compound; symmetry; theory; volume [Å³ per atom]; measured
iron monoarsenide (FeAs); P6_3/mmc; PET-OMat-S (machine-learned potential); 14.2; FeAs (Pnma): volume 13.81 Å³/atom (diffraction)